DFT results

Compound; Space group; Case; Theory; Remark; Result; measured
Na-Bi compound NaBi; P4/mmm; under 1.5 GPa pressure; GGA-PBEsol; -; V/N 26.6 Å3/atom; -
Al3PAs2; Imm2; -; r²SCAN; doubtful; average electron effective mass 0.32 m_0; -
Ge3C5; P-43m; -; GGA-PBE; without LO-TO splitting; highest optical phonon frequency at Γ 811 cm-1; -
LaLuF6; P2/m; on the lattice of YLuF6; SevenNet-l3i5 (machine-learned potential); without LO-TO splitting; highest optical phonon frequency at Γ 519 cm-1; -
Al4PN2Sb; Pmm2; -; PET-OMat-S (machine-learned potential); -; formation enthalpy -0.56 eV/atom; -
RuCoNi2Si8; P2/m; -1% biaxial strain in the (001) plane; LDA; -; "a-axis lattice constant 6.571 Å; unit-cell edge length b 3.735 Å; cell parameter along the c axis 6.683 Å; D_calc 5.406 g/cm^3; avg. NN distance rNN 2.292 Å; shortest center-to-vertex distance in the Si coordination polyhedron 2.259 Å"; -
tetragonal calcium titanate perovskite; -; [100] axis strained uniaxially by +2.25%; GGA-PBE; -; "cell parameter along the c axis 7.788 Å; D_calc 3.895 g/cm^3; avg. NN distance rNN 2.057 Å; shortest center-to-vertex distance in the Ti coordination polyhedron 1.947 Å; longest Ti–neighbour distance in the first coordination sphere 1.987 Å; mean transverse strain ε_trans -0.518 %"; "unstrained CaTiO3 (I4/mcm): a = 5.498, c = 7.783 Å (298 K, diffraction); unstrained CaTiO3 (perovskite, Pnma): density = 4.05 g/cm³ (synthetic)"
lanthanum niobium sulfide (LaNbS4); Cm; under 1.5 GPa pressure; PBE+D3(BJ); -; V/N 21.1 Å3/atom; -
Ca2LaFeO6; R-3; -; PBE+U; -; maximum atom-resolved spin moment 3.147 Bohr magnetons; -
Ta2W2CN3; Imm2; [100] axis strained uniaxially by -1.2%; SevenNet-0 (machine-learned potential); -; V/N 10.8 Å3/atom; -
SiGe; Pmma; -2.4% axial strain along [001] at fixed cross-section; Tersoff (force field); -; frequency of the lowest Γ-point optical mode (negative values denote imaginary frequencies) 177.3 cm-1; -
CoZn; P-6m2; +1.5% biaxial strain in the (0001) plane; GGA-PBEsol; -; V/N 11.9 Å3/atom; -